Relaxed structures from a DFT study of As on Zn's site in ZnInGaO4 (R3m)

They can include metastable forms and reference structures, such as a clean host or a free molecule. Learned potentials proposed many of the starting structures, and made any amorphous part.

A periodic cell (AsGa9In9O36Zn8, charge +1), relaxed in r2SCAN with forces of up to 0.15 eV/Å left:
63
Lattice="-4.966 -8.6013 0 4.966 -8.6013 0 -1.6553 -4.7785 8.5883" pbc="T T T"
Zn -0.047 -11.438 0.023
Zn -3.303 -5.731 0.004
Zn -1.654 -2.873 0.003
O -0.112 -15.47 0.4
O 3.407 -9.369 0.401
O 1.645 -12.416 0.534
O -1.635 -12.505 0.558
O 0.087 -9.532 0.559
O -1.668 -6.7 0.556
O 1.598 -6.656 0.552
O 0.006 -3.798 0.556
O -2.765 -9.861 0.775
O 0.081 -17.246 2.433
O 1.578 -14.356 2.402
O 3.291 -11.386 2.408
O -1.622 -14.389 2.464
Ga -1.665 -12.454 2.515
Ga 1.618 -12.4 2.496
O -0.029 -11.448 2.491
Ga 0.028 -9.528 2.515
O 1.723 -8.596 2.469
Ga -1.671 -6.66 2.528
Ga 1.646 -6.68 2.508
O -0.021 -5.715 2.522
Ga -0.029 -3.812 2.53
Ga -0.015 -15.352 2.583
Ga -3.181 -9.623 2.579
Ga 3.358 -9.509 2.587
O -3.336 -11.561 2.665
O -1.579 -8.523 2.668
O 1.661 -12.425 4.43
O -1.628 -18.101 4.495
O -3.328 -15.278 4.455
O -0.035 -15.338 4.493
O -1.648 -12.459 4.472
O -3.33 -9.539 4.5
O 0.037 -9.542 4.473
O -1.716 -6.586 4.504
O -0.114 -3.814 4.505
In 1.574 -14.325 5.521
In -3.333 -11.467 5.511
In -0.027 -11.449 5.508
In 3.264 -11.398 5.522
In -1.662 -8.574 5.512
In -0.018 -5.718 5.505
In -0.003 -17.197 5.648
In -1.69 -14.332 5.56
In 1.639 -8.568 5.561
O -1.692 -16.221 6.635
O -3.369 -13.36 6.594
O -0.029 -13.353 6.582
O -4.996 -10.526 6.632
O -1.681 -10.493 6.582
O 1.621 -10.497 6.583
O -3.31 -7.606 6.631
O -0.041 -7.597 6.594
O -1.825 -4.676 6.695
As -6.558 -13.418 8.511
Zn -0.032 -13.302 8.534
Zn 1.572 -10.519 8.536
Zn -3.234 -13.374 8.56
Zn -1.7 -10.48 8.551
Zn 0.036 -7.698 8.562
